Simulation summary

A (110) slab of PtCu4 in #139 (5.8 Å slab) was studied in HSE, where its computed VBM–CBM gap equals 0.00 eV. In2Al6As6BiSb in Cm was studied in GGA-PBEsol, where its formation energy referenced to the P3m1 phases of InAl3As3Sb and InAl3As3Bi equals 0.317 meV/atom. Within HSE, Be replacing Si (BeSi) in CrB-type scandium monosilicide (1/14 substitution) is found to have a density of states N(E) averaged over approximately E_F ± 0.4 eV of 0.409 states/eV per atom. A (110) slab of CoNi2Zn in #123 (3.6 Å slab) was studied in r²SCAN, where its density of states N(E) averaged over approximately E_F ± 0.2 eV equals 0.786 states/eV per atom, its spin polarization around the Fermi energy equals -55.88 % and its largest atomic spin magnetic moment equals 2.020 μB. Within r²SCAN, neutral antisite As on the S sublattice (AsS) (site 2 of 2) in Y8As3PS4 in #166 (32 atoms per supercell, pure elements as reference) is found to have a formation energy of 0.88 eV. SrI2 (strontium iodide) in #61 was studied in r²SCAN+D3(BJ)-ATM, where its atomic volume equals 41.7 Å³/atom. Measurements on SrI2 (Pbca) find a volume of 41.18 Å³/atom (diffraction). Ga6Te5Se in #8 was studied in TASK, where its CBM effective mass equals 0.38 mₑ. Within GGA-PBEsol, the (10-11) surface of In2Au2Sn in P-3m1 (10.1 Å film) is found to have a density of states N(E) averaged over approximately E_F ± 0.2 eV of 0.413 states/eV per atom. Within r²SCAN, a neutral Y vacancy (next to 2 B and 4 Se) in Y5BSe4 in I4/m (40-atom cell) is found to have an average nearest-neighbor outward relaxation at the defect site of 0.082 angstrom and a displacement d_max of the most displaced host atom of 0.289 angstrom. Within r²SCAN+rVV10, TiNiSi2 in #129 is found to have an atomic volume of 13.1 Å³/atom. Within r²SCAN, a (11-20) slab of Ba2AuCu in #160 (6.8 Å slab) is found to have a nearest-neighbor distance averaged over all atoms of 2.922 angstrom, a vertical distance between the film's topmost and bottommost nuclei of 4.525 angstrom and a separation of the closest pair of atoms of 2.557 angstrom. Within GGA-PBEsol, Cd replacing Cu (CdCu) in 2H beta-CuCNS (1/8 substitution) is found to have a ΔE_sub of 1.76 eV.